Calculated properties

At the DFT (PBE) level, Ni2InSb(100) surface (space group Pmn21) (5.7 Å slab) shows a DOS near E_F (about ±0.2 eV) of 0.680 states/eV per atom.

According to PW91, Ba2ZnCdO2Se2 (space group Pm) (remark: doubtful: it includes the strain energy of another functional's geometry) has an alloy formation enthalpy from the Pm parent compounds BaZnOSe and BaCdOSe of 8.723 meV per atom.

According to HSE06@PBE, wurtzite AlN(11-20) surface (6.2 Å slab) has an ionisation energy of 6.77 eV. As measured, AlN (P63mc) has an ionisation energy of 9.5 eV (air-exposed epitaxial film, unchanged after sputter and anneal, synchrotron ARUPS).

At the DFT (PBEsol) level, ordered In0.5Ga0.5AlO3 (space group Cm) (remark: doubtful: the cell and its end members may not have kept one structure) shows an alloy formation enthalpy from the P1 parent compounds GaAlO3 and InAlO3 of -22.95 meV per atom.

At the DFT (PBE) level, ferroelectric orthorhombic HfO2(100) surface (10.4 Å slab) shows an E_vac − E_CBM of 2.80 eV. As measured, HfO2 (phase not stated) has an electron affinity of 2.7 eV.

At the PET-OMat-S (machine-learned potential) level, Ge3Si11 (space group Imm2) shows a Voigt–Reuss–Hill shear modulus of 57.83 GPa, a Young's modulus (Voigt–Reuss–Hill average) of 140.1 GPa, a Poisson's ratio from the Hill-averaged bulk and shear moduli of 0.211 and a calculated Vickers hardness (empirical relation) of 8.732 GPa.

According to RPBE+D3, a sheet of BiSb3Se3Te3 (space group Cm) (1 layer) (remark: doubtful) has an E_vac − E_CBM of 4.13 eV.

At the DFT (PBE) level, a neutral H_i center in ordered In0.5Ga0.5P0.5Sb0.5 (space group P2221) (32-atom supercell, referenced to the pure elements) (remark: doubtful) shows an E_form of 0.71 eV.

According to DFT (PBEsol), tetragonal GeO2(101) surface (7.2 Å slab) has a computed direct band gap of 1.251 eV. Experiment gives bulk GeO2 (rutile, P42/mnm) a band gap of 4.68 eV (10 K, optical absorption).

At the PBE+D3(BJ) level, a two-dimensional structure of Hf2ZrS6 (space group C2/m) (thickness of 2 layers) shows a cleaving energy of 0.41 J/m².

At the PW91 level, ordered Hf0.5Zr0.5C(110) surface (space group P4/mmm) (9.3 Å slab) (remark: doubtful: it includes the strain energy of another functional's geometry) shows a surface energy σ of 1.65 J/m².

According to MACE-MPA-0 (machine-learned potential), a two-dimensional structure of dibasic lead sulfate (Pb3SO6) (space group P21/m) (number of layers: 1) (remark: doubtful: it includes the strain energy of another functional's geometry) has an E_f of -1.44 eV atom⁻¹.

According to DFT (PBE), CoAu3 (space group Pm-3m) (remark: not the ground state) has an E_f of 0.23 eV atom⁻¹.

According to DFT (PBE), rock-salt PbSe(001) surface (15.4 Å slab) has an E_vac − E_CBM of 3.87 eV. In the lab, PbSe (Fm-3m) shows an electron affinity of 4.2 eV.

According to DFT (r2SCAN), L12 TiCo3 (remark: doubtful) has a net magnetic moment μ of 0.70 μB/atom.

At the DFT (PBE) level, Ta2MoCo (space group Fm-3m) shows an E_f of -0.14 eV atom⁻¹.

According to DFT (r2SCAN), a S_Se center in Cu2TlSe2 (space group I4/mmm) (doped with 25% sulfur) has a DOS near E_F (about ±0.4 eV) of 0.509 states/eV per atom.

According to DFT (r2SCAN), a Nb_W center in WVS4 (space group P-6m2) (1 out of 4) has a DOS near E_F (about ±0.4 eV) of 0.272 states/eV per atom, a near-E_F spin polarization of -24.50 %, a net spin magnetisation per cell of 3.877 μB and a highest spin moment of any atom of 0.892 μB.

According to DFT (PBEsol), ordered Al0.75Ga0.25As (space group P-43m) has a density of 4.087 g/cm^3, a nearest-neighbor distance averaged over all atoms of 2.458 angstrom, a lattice parameter along the a axis of 5.677 angstrom, an average distance from Ga to its 4 nearest neighbors of 2.459 angstrom and an average distance from Al to its 4 nearest neighbors of 2.458 angstrom.

According to DFT (PBEsol), Co2Pd(110) surface (space group I4/mmm) (9.2 Å slab) has a surface energy σ of 2.31 J/m².

At the AM05 level, the (11-20) surface of ZrWC2 (space group P-6m2) (7.6 Å film) shows a DOS near E_F (about ±0.2 eV) of 0.489 states/eV per atom.

According to WC, HfSe(11-20) surface (space group P-6m2) (8.7 Å slab) (remark: doubtful: it includes the strain energy of another functional's geometry) has a surface energy σ of 1.65 J/m².

According to HSEsol, Bi substituting for S in Li2S (space group Immm) (under +3.6% of biaxial strain in the (110) plane, 1 in 8) (remark: doubtful) has a net spin magnetisation per cell of 0.251 μB and a highest spin moment of any atom of 0.095 μB.

At the DFT (LDA) level, a Zr_Na center in CuAu-type NaBi (1 out of 16) (remark: doubtful: it includes the strain energy of another functional's geometry) shows a substitution energy E_sub of 0.35 eV.